Calculated properties

When disodium selenate (Cmcm) (uniaxially strained by +1.5% along [010], zero transverse strain) is calculated with DFT-PBEsol, the calculated band gap Eg is 3.30 eV.
When Ga2Y3Zn (I4/mmm) is calculated with DFT-HSE06, the calculated band gap Eg is 0.00 eV.
When Ca2Ge3InIr4 (P-4m2) is calculated with r2SCAN+SOC, the calculated band gap Eg is 0.00 eV.
We ran DFT-HSE06 on CaGe4O9 (C2) (+1% isotropic strain within the (010) plane) and found that its calculated band gap Eg is 5.04 eV.
When tungsten(IV) sulfide (P-6m2) (-0.75% isotropic strain within the (0001) plane) is calculated with GFN1-xTB (tight binding) (remark: doubtful: it relaxed to a cell whose proportions differ from the given one's by over 8%), the calculated band gap Eg is 1.90 eV. Measurements on WS2 (P-6m2) find an optical gap of 1.97 eV (film, 1 layer, optical absorption edge).
We ran r2SCAN+D3(BJ) on SSeSi (Pm) and found that its calculated band gap Eg is 2.52 eV.
We ran v2-sregTM on Co7Ti (P-6m2) (-0.75% isotropic strain within the (0001) plane) (remark: doubtful) and found that its calculated band gap Eg is 0.00 eV.
When AgCu5Ni2 (Pmm2) is calculated with HISS, the calculated band gap Eg is 0.00 eV.